[LDA] EuGe2 in P6/mmm, +3% biaxial strain in the (0001) plane: volume = 22.2 Å³/atom
[PBE+D3(BJ)] monoclinic Pt3 Se8 Ta1 in P2/m, #10, biaxially strained by +2.4% in the (100) plane: volume = 21.3 Å³/atom
[PBE+D3(BJ)] W2SeTe3 in P-3m1: volume = 23.0 Å³/atom
[vdW-DF] orthorhombic B1 Ga1 N2 in Pmm2, #25: volume = 13.3 Å³/atom
[r2SCAN] cubic Hf1 La1 Li1 O6 Ti1 in F-43m, #216, at p = 10 GPa: volume = 11.9 Å³/atom
[PBE] hexagonal Pd5 Sr1 in P6/mmm, #191: volume = 19.3 Å³/atom; vs measured: volume = 18.66 Å³/atom (diffraction)
[SevenNet-0 (machine-learned potential)] tetragonal K2 Nb1 S6 Ta1 in P4/mmm, #123: volume = 22.8 Å³/atom
[vdW-DF-cx] monoclinic Mo1 S2 Te6 W3 in Pm, #6: volume = 23.6 Å³/atom
[PET-OMat-S (machine-learned potential)] tetragonal C1 Ge1 Sn2 in P-4m2, #115, at p = 6 GPa: volume = 21.0 Å³/atom
[LDA] InGa5N6 in Cm: volume = 11.8 Å³/atom
[r2SCAN+rVV10] Pb3ZrTi2O9 in Cmmm: volume = 12.9 Å³/atom
[PBE] Sn in Ia-3: volume = 33.8 Å³/atom; vs measured: Sn (I41/amd): volume = 27.05 Å³/atom (diffraction)
[PBEsol] tetragonal Lu1 Nb1 O4 in P-4m2, #115: volume = 11.0 Å³/atom
[LDA] In2CS in R3m, -1% biaxial strain in the (0001) plane: volume = 19.8 Å³/atom
[PBE] tetragonal Br1 K1 Ni2 P1 in I4mm, #107: volume = 20.5 Å³/atom
[rev-vdW-DF2] monoclinic Ge1 Mg1 Te3 in Pm, #6, biaxially strained by +1.2% in the (001) plane: volume = 30.4 Å³/atom